| formula | symmetry | expt. | functional | remark | result |
|---|---|---|---|---|---|
| RuNi3Al4 | P4/mmm | - | PET-OMat-S (machine-learned potential) | - | Hill-averaged shear modulus G_H 82.07 GPa; isotropic Young's modulus in the Voigt–Reuss–Hill (VRH) scheme 211.1 GPa; elastic constant C11 224.7 GPa; elastic constant C12 132.0 GPa; elastic constant C13 130.1 GPa; elastic constant C33 246.9 GPa |
| barium molybdate(VI) | P2_1/m | BaMoO4 (I41/a): Debye temperature = 295 K (calorimetric, relaxation calorimetry at very low temperatures) | PET-MAD-S 1.6 (machine-learned potential) | - | Hill-averaged shear modulus G_H 15.86 GPa; isotropic Young's modulus in the Voigt–Reuss–Hill (VRH) scheme 42.04 GPa; ν_VRH 0.326; longitudinal sound speed in the polycrystalline material 3.582 km s⁻¹; v_t (polycrystal) 1.822 km s⁻¹; elastic Debye temperature θ_D 235.4 K |
| Ta4Ir5 | I4/mmm | - | MACE-MPA-0 (machine-learned potential) | - | Hill-averaged shear modulus G_H 91.68 GPa; isotropic Young's modulus in the Voigt–Reuss–Hill (VRH) scheme 245.9 GPa; elastic constant C11 346.2 GPa; elastic constant C12 249.3 GPa; elastic constant C13 199.4 GPa; elastic constant C33 340.0 GPa |
| MnFe2Co4Pd2 | P3m1 | - | PET-OMat-S (machine-learned potential) | - | Hill-averaged shear modulus G_H 66.16 GPa; isotropic Young's modulus in the Voigt–Reuss–Hill (VRH) scheme 139.6 GPa; elastic constant C11 123.7 GPa; elastic constant C12 -46.26 GPa; elastic constant C13 39.34 GPa; elastic constant C33 280.1 GPa |
| Mg2PtAl | P63/mmc | - | PET-OMAD-S (machine-learned potential) | - | Hill-averaged shear modulus G_H 47.27 GPa; isotropic Young's modulus in the Voigt–Reuss–Hill (VRH) scheme 120.9 GPa; elastic constant C11 172.6 GPa; elastic constant C12 84.43 GPa; elastic constant C13 44.30 GPa; elastic constant C33 141.3 GPa |
| Nb3C2 | R-3c | - | PET-OMat-S (machine-learned potential) | - | Hill-averaged shear modulus G_H 126.6 GPa; isotropic Young's modulus in the Voigt–Reuss–Hill (VRH) scheme 323.6 GPa; elastic constant C11 401.4 GPa; elastic constant C12 144.8 GPa; elastic constant C13 173.3 GPa; elastic constant C33 400.9 GPa |
| Co5Pt3Ni6 | P3m1 | - | EAM (force field) | - | Hill-averaged shear modulus G_H 59.22 GPa; isotropic Young's modulus in the Voigt–Reuss–Hill (VRH) scheme 160.4 GPa; elastic constant C11 264.6 GPa; elastic constant C12 162.3 GPa; elastic constant C13 126.4 GPa; elastic constant C33 292.6 GPa |
| Sr4Pt2Cd6Al5Ga3 | Fmm2 | - | PET-MAD-S 1.6 (machine-learned potential) | - | Hill-averaged shear modulus G_H 21.29 GPa; isotropic Young's modulus in the Voigt–Reuss–Hill (VRH) scheme 56.65 GPa; Γ-point frequency of the computational cell's topmost phonon branch 307.4 1/cm; enthalpy of mixing ΔH_mix from the P-4m2 end members Sr2PtCd3Ga4 and Sr2PtCd3Al4 -3.944 meV per atom; ν_VRH 0.330; longitudinal sound speed in the polycrystalline material 3.619 km s⁻¹ |
| Cr2Co2Ni3Pt | Fmmm | - | PET-OMat-S (machine-learned potential) | - | Hill-averaged shear modulus G_H 111.2 GPa; isotropic Young's modulus in the Voigt–Reuss–Hill (VRH) scheme 274.2 GPa; Γ-point frequency of the computational cell's topmost phonon branch 289.6 1/cm; enthalpy of mixing ΔH_mix from the P4/mmm end members CrCoPt2 and CrCoNi2 8.185 meV per atom; ν_VRH 0.232; longitudinal sound speed in the polycrystalline material 5.519 km s⁻¹ |
| Ca2PtO4 | Pbam | - | r²SCAN | - | Hill-averaged shear modulus G_H 63.31 GPa; isotropic Young's modulus in the Voigt–Reuss–Hill (VRH) scheme 163.8 GPa; ν_VRH 0.294; longitudinal sound speed in the polycrystalline material 5.836 km s⁻¹; v_t (polycrystal) 3.155 km s⁻¹; elastic Debye temperature θ_D 449.9 K |
| Sc3SbSe2 | C2/c | - | MACE-MPA-0 (machine-learned potential) | - | Hill-averaged shear modulus G_H 41.27 GPa; isotropic Young's modulus in the Voigt–Reuss–Hill (VRH) scheme 102.8 GPa; ν_VRH 0.246; longitudinal sound speed in the polycrystalline material 4.861 km s⁻¹; v_t (polycrystal) 2.823 km s⁻¹; elastic Debye temperature θ_D 332.1 K |
| Ta2MoIr3 | Pmc2_1 | - | MACE-MPA-0 (machine-learned potential) | - | Hill-averaged shear modulus G_H 110.7 GPa; isotropic Young's modulus in the Voigt–Reuss–Hill (VRH) scheme 294.5 GPa; Γ-point frequency of the computational cell's topmost phonon branch 180.3 1/cm; enthalpy of mixing ΔH_mix from the Pmma end members MoIr and TaIr 2.444 meV per atom; ν_VRH 0.330; longitudinal sound speed in the polycrystalline material 4.897 km s⁻¹ |
| MgHf2C | R-3m | - | SevenNet-0 (machine-learned potential) | - | Hill-averaged shear modulus G_H 32.62 GPa; isotropic Young's modulus in the Voigt–Reuss–Hill (VRH) scheme 87.33 GPa; elastic constant C11 174.6 GPa; elastic constant C12 60.48 GPa; elastic constant C13 56.09 GPa; elastic constant C33 127.5 GPa |
| TiTa2NbMo4 | R-3m | - | MACE-MPA-0 (machine-learned potential) | - | Hill-averaged shear modulus G_H 60.39 GPa; isotropic Young's modulus in the Voigt–Reuss–Hill (VRH) scheme 166.2 GPa; elastic constant C11 301.5 GPa; elastic constant C12 169.6 GPa; elastic constant C13 200.8 GPa; elastic constant C33 267.5 GPa |
| Cd4ZnSTeSe3 | C2 | - | PET-MAD-S 1.6 (machine-learned potential) | - | Hill-averaged shear modulus G_H 17.31 GPa; isotropic Young's modulus in the Voigt–Reuss–Hill (VRH) scheme 46.52 GPa; Γ-point frequency of the computational cell's topmost phonon branch 270.4 1/cm; enthalpy of mixing ΔH_mix from the Imm2 end members Cd4ZnSTe4 and Cd4ZnSSe4 5.826 meV per atom; ν_VRH 0.343; longitudinal sound speed in the polycrystalline material 3.663 km s⁻¹ |
| Ba4Bi7Sb | P2/m | - | r²SCAN | doubtful: the cells may differ in a second way, such as a distortion that only some of them made, so their differences needn't come from the stated change | Hill-averaged shear modulus G_H 7.77 GPa; isotropic Young's modulus in the Voigt–Reuss–Hill (VRH) scheme 21.84 GPa; enthalpy of mixing ΔH_mix from the Fd-3m end members BaBi2 and BaSb2 -1.893 meV per atom |